Task: estimate the PW91 result for Be2RuPt [P4/mmm] (at 8 GPa).
Answer: lowest optical phonon at the zone centre (negative if imaginary) 113.5 cm⁻¹

In the lab, Cu2MgO3 (Pmmn) shows a volume of 9.94 Å³/atom (diffraction).
Task: estimate the DFT (LDA) result for Cu2MgO3 [P4mm, #99] (remark: doubtful: it relaxed to a cell whose proportions differ from the given one's by over 8%).
Answer: volume 10.1 Å³ per atom

Q: What does PET-OMAD-S (machine-learned potential) give for Al3C4Ta2 [P6_3/mmc, #194]?
A: The formation energy is -0.32 eV per atom.

Task: estimate the DFT (LDA) result for tetragonal perovskite monostrontium ruthenate [I4/mcm, #140] (+2.4% uniaxial strain along [110], other dimensions held).
Answer: mean distance to the nearest neighbour 2.072 Å, shortest distance from O to its first shell of neighbours 1.946 Å and longest distance from O to its first shell of neighbours 2.007 Å

Task: estimate the RPBE result for Si4TaTi2V [Pmmm, #47] (+2.4% uniaxial strain along [100]).
Answer: calculated band gap 0.00 eV

Q: What does SevenNet-0 (machine-learned potential) give for C4PbSi3 [R3m, #160]?
A: The bulk modulus is 156 GPa.

Q: What does MACE-MPA-0 (machine-learned potential) give for CSi7 [R3, #146] (-0.5% uniaxial strain along [11-20])?
A: The volume is 15.8 Å³ per atom.

Q: What does PBE0@PBE give for InAlO3 [Cm] (-2% biaxial strain in the (001) plane)?
A: The calculated band gap is 4.25 eV.

Task: estimate the GFN1-xTB (tight binding) result for GeN4Si2 [Pm, #6] (-2.25% biaxial strain in the (010) plane).
Answer: hole mass (harmonic mean over directions) 1.892 m_e, energy relative to the unstrained cell 13.79 meV/atom and mean in-plane stress, positive in tension -8.491 GPa

Q: What does DFT (PBEsol) give for MgSe3Te3Zn5 [P3m1, #156] (+1.12% shear strain between [11-20] and [0001])?
A: The hole mass (harmonic mean over directions) is 0.241 m_e, the energy relative to the unstrained cell is 0.175 meV/atom and the shear stress is 0.193 GPa.

Task: estimate the DFT (r2SCAN) result for a 2D form of MoSeTe (+1.2% biaxial strain in its plane) (remark: doubtful).
Answer: ionization energy 5.72 eV

Measurements on Ge (Fd-3m) find a Poisson's ratio of 0.278 (close to -s12/s11, cube-axis value), a Knoop hardness of 7.65 GPa, a longitudinal speed of sound of 5400 m/s and a transverse speed of sound of 3.1 km/s (293 K). Measurements on Ge (phase not stated) find a Debye temperature of 374 K (listed as high-temperature value).
Q: What does DFT (PBE) give for 4H-germanium?
A: The elastic constant C44 is 37.00 GPa, the Poisson's ratio (Hill average) is 0.214, the Vickers hardness (empirical estimate) is 6.427 GPa, the longitudinal speed of sound in a polycrystal is 4.822 km/s, the transverse speed of sound in a polycrystal is 2.909 km/s and the elastic Debye temperature is 332.1 K.

In experiments on unstrained MgSiO3 (Pbca), the volume is 10.39 Å³/atom (diffraction).
Q: What does PET-OMAD-S (machine-learned potential) give for high-temperature clinoenstatite (magnesium metasilicate) (+2% uniaxial strain along [010])?
A: The volume is 11.0 Å³ per atom.

Task: estimate the PET-OMat-S (machine-learned potential) result for Al2CoTa [Fmmm, #69].
Answer: formation energy -0.09 eV per atom

Task: estimate the MACE-MPA-0 (machine-learned potential) result for LaPd2Al3 [P6/mmm].
Answer: elastic constant C44 54.52 GPa, Poisson's ratio (Hill average) 0.281, longitudinal speed of sound in a polycrystal 4.950 km/s, transverse speed of sound in a polycrystal 2.731 km/s and elastic Debye temperature 339.3 K

Task: estimate the vdW-DF-C09 result for CuLa [Pm-3m, #221].
Answer: calculated band gap 0.00 eV

Task: estimate the DFT (PBEsol) result for ordered Sc0.25Ga0.25Al0.5N [P-42m, #111] (at 5 GPa).
Answer: volume 11.3 Å³ per atom

Q: What does MACE-MPA-0 (machine-learned potential) give for SnGeS4 [Cmmm] (remark: without LO-TO splitting)?
A: The highest zone-center phonon is 318 cm⁻¹.

Experiment gives MoN (δ, hexagonal) a bulk modulus of 345 GPa.
Q: What does PET-MAD-S 1.6 (machine-learned potential) give for delta1-molybdenum mononitride?
A: The bulk modulus is 261 GPa.

Task: estimate the DFT (PBEsol) result for PbSi [P6_3mc, #186] (at 2 GPa).
Answer: density of states within about 0.2 eV of the Fermi level 0.078 states/eV per atom

Task: estimate the GFN1-xTB (tight binding) result for CGe7 [P3m1, #156].
Answer: density of states within about 0.4 eV of the Fermi level 0.155 states/eV per atom, elastic constant C11 97.61 GPa, elastic constant C12 111.0 GPa, elastic constant C13 56.00 GPa, elastic constant C33 158.1 GPa and elastic constant C44 24.53 GPa

Q: What does PET-OMat-S (machine-learned potential) give for HfRuP [P-62m]?
A: The volume is 15.1 Å³ per atom.

Q: What does DFT (r2SCAN) give for F6GeHg [P4/mmm, #123]?
A: The density of states within about 0.2 eV of the Fermi level is 0.104 states/eV per atom.

Q: What does PBE+D3(BJ) give for 2H-copper aluminum dioxide [P6_3/mmc, #194] (at 5 GPa)?
A: The calculated smallest direct gap is 2.868 eV.

Task: estimate the MACE-MPA-0 (machine-learned potential) result for CuI4Na3 [R-3m, #166] (at 1.5 GPa).
Answer: volume 29.5 Å³ per atom

Q: What does DFT (PBEsol) give for Mo2NbTi [Imm2, #44]?
A: The longest distance from Ti to its first shell of neighbours is 3.156 Å.

Task: estimate the GFN1-xTB (tight binding) result for ordered Si0.5Ge0.5 [C2/m, #12].
Answer: elastic Debye temperature 384.9 K

Task: estimate the DFT (PBE) result for anhydrous magnesium chloride [P4_2/mnm, #136] (-1% biaxial strain in the (001) plane).
Answer: hole mass (harmonic mean over directions) 1.520 m_e, energy relative to the unstrained cell 0.853 meV/atom and mean in-plane stress, positive in tension -0.587 GPa

Experiment gives BeSO4 (I-4) a volume of 11.59 Å³/atom (diffraction).
Task: estimate the MACE-MPA-0 (machine-learned potential) result for anhydrous beryllium sulfate [F-43m, #216].
Answer: volume 15.0 Å³ per atom

Task: estimate the revPBE result for BiCaLi [F-43m, #216].
Answer: formation energy -0.70 eV per atom

Q: What does DFT (PBEsol) give for ordered Cd0.25Zn0.75Se0.5Te0.5 [Pm, #6] (at 1.5 GPa)?
A: The electron effective mass is 0.08 electron masses.

Q: What does MACE-MPA-0 (machine-learned potential) give for As2In3P [Pmm2, #25] (+2% biaxial strain in the (001) plane)?
A: The energy relative to the unstrained cell is 4.298 meV/atom and the mean in-plane stress, positive in tension is 1.185 GPa.